Computed values

TaNbO₅ (Pmc2₁, No. 26), +1.5% uniaxial strain along [010], other dimensions held | HSE06@PBE | theoretical band gap: 4.56 eV
cubic sodium tantalate (Pm3̄m, No. 221), +1.5% shear strain between [110] and [001] | LDA | mean distance to the nearest neighbour: 2.122 Å | shortest distance from O to its first shell of neighbours: 1.962 Å | longest distance from O to its first shell of neighbours: 1.962 Å
NaLiO (P6₃/mmc, No. 194) | PBE | mean electron mass: 0.40 m_e
HTaO₃ (R3̄c, No. 167) | PBEsol | density: 8.577 g/cm³ | mean distance to the nearest neighbour: 1.563 Å | lattice constant a: 4.648 Å | lattice constant c: 14.28 Å | mean distance from the H site to its 3 nearest neighbours: 1.455 Å
ZnSe (zinc selenide) | PBEsol0 | theoretical smallest direct gap: 2.778 eV; vs observed: band gap = 2.7 eV (bulk)
PbFeO₃ (Pm3̄m, No. 221) | PBEsol | density of states within about 0.2 eV of the Fermi level: 0.334 states/eV per atom | spin polarisation near the Fermi level: -3.87 % | largest spin moment on one atom: 2.718 μB; vs observed: PbFeO3 (charge-ordered orthorhombic perovskite superstructure, Cmcm): ordered moment = 3.8 μB (for Fe, 2 K, neutron powder diffraction)
tetragonal lead titanate, -1.2% biaxial strain in the (110) plane | r2SCAN | volume: 13.0 Å³/atom; vs observed: unstrained PbTiO3 (P4mm): volume = 12.66 Å³/atom (90 K, diffraction)
Nb₃AlC₂ (P6₃/mmc, No. 194) | MACE-MPA-0 (machine-learned potential) | volume: 13.7 Å³/atom
high-temperature tetragonal niobium oxyphosphate, started as P4/n | PBEsol | volume: 12.1 Å³/atom; vs observed: NbPO5 (P4/n): volume = 11.97 Å³/atom (diffraction)
In₂GaAlSe₆ (Cm, No. 8) | MACE-MPA-0+D3(BJ) (machine-learned potential) | lowest optical phonon at the zone centre (negative if imaginary): 34.00 cm⁻¹
Hf3Cu4Ge2 (P-62m) | PET-OMat-S (machine-learned potential) | volume: 15.7 Å³/atom
WMoS₄ (Pm, No. 6) | r2SCAN | theoretical band gap: 0.94 eV; vs observed: WMoS4 (alloy, P63/mmc): band gap = 1.4 eV (photoluminescence at ambient conditions)
ScBiFe₂O₆ (R3, No. 146) | PBEsol | energy of formation: -1.76 eV/atom
NaNi₅F₁₂ (Cmmm, No. 65) | r2SCAN | largest spin moment on one atom: 1.960 μB
Fe₆PtGe (P4/mmm, No. 123) | PBE | density of states within about 0.2 eV of the Fermi level: 0.778 states/eV per atom | spin polarisation near the Fermi level: -32.31 % | largest spin moment on one atom: 2.617 μB
Sb₂SSeTe (R3m, No. 160), +1.5% biaxial strain in the (0001) plane | PBE+D3(BJ) (remark: without LO-TO splitting) | top optical phonon: 221 cm-1
WMoSi₄ (Cmme, No. 67), +1% biaxial strain in the (010) plane | PBEsol | density of states within about 0.4 eV of the Fermi level: 0.119 states/eV per atom | energy relative to the unstrained cell: 4.091 meV/atom | mean in-plane stress, positive in tension: 4.916 GPa
FeCo₂Si (Fm3̄m, No. 225) | PBEsol | mean Fermi velocity: 2.535 10⁵ m/s | shear modulus (Hill average): 84.34 GPa | Young's modulus (Hill average): 225.7 GPa | elastic constant C11: 280.7 GPa | elastic constant C12: 207.6 GPa | elastic constant C44: 146.0 GPa
Sn₂GeSi (Pmm2, No. 25), -2.25% uniaxial strain along [100] | revTPSS (remark: doubtful) | density of states within about 0.2 eV of the Fermi level: 0.088 states/eV per atom
RbAu₃Se₂ (P3̄m1, No. 164), +1.5% uniaxial strain along [0001] | PBE (remark: without LO-TO splitting) | top optical phonon: 234 cm-1
CdHgSe₂ (R3m, No. 160), -3% biaxial strain in the (0001) plane, other dimensions held | r2SCAN | energy relative to the unstrained cell: 21.26 meV/atom | mean in-plane stress, positive in tension: -3.969 GPa
Li₂TaAsO₆ (R3, No. 146), +2.4% biaxial strain in the (0001) plane | PBE | hole mass (harmonic mean over directions): 3.232 m_e | energy relative to the unstrained cell: 9.151 meV/atom | mean in-plane stress, positive in tension: 6.009 GPa
CeIr₅ (P6/mmm, No. 191) | PBEsol (remark: without LO-TO splitting) | top optical phonon: 226 cm-1
Mn₂FeCo (P4/mmm, No. 123) | MEAM (force field) | volume: 11.7 Å³/atom
wurtzite InN (P63mc) | PBE | lattice constant a: 3.583 Å | lattice constant c: 5.791 Å | density: 6.646 g/cm³ | mean distance to the nearest neighbour: 2.184 Å | shortest distance from In to another atom: 2.184 Å; vs observed: a = 3.533, c = 5.693 Å (300 K), density = 6.78 g/cm³ (wurtzite)
Fe₂Co₃Ni₃ (P4mm, No. 99), +1% uniaxial strain along [001], other dimensions held | PBEsol | net moment: 1.49 μB/atom
SnPtSe₄ (P2/m, No. 10) | PBE (remark: doubtful: it includes the strain energy of another functional's geometry) | energy of formation: -0.36 eV/atom
HgGeSe₂ (Pmn2₁, No. 31) | SCAN (remark: doubtful: it relaxed to a cell whose proportions differ from the given one's by over 8%) | volume: 25.1 Å³/atom
Li6In5Ga (P3m1) | SevenNet-0 (machine-learned potential) | lowest optical phonon at the zone centre (negative if imaginary): 19.07 cm⁻¹
Co₄MgPb (P6̄m2, No. 187), at 10 GPa | LDA | net moment: 0.60 μB/atom
W₂Mo₂Se₃Te₅ (P3m1, No. 156) | rev-vdW-DF2 | theoretical band gap: 0.43 eV
TiNiCuAl (P4mm, No. 99), +2.4% biaxial strain in the (001) plane, other dimensions held | WC | net moment: 0.10 μB/atom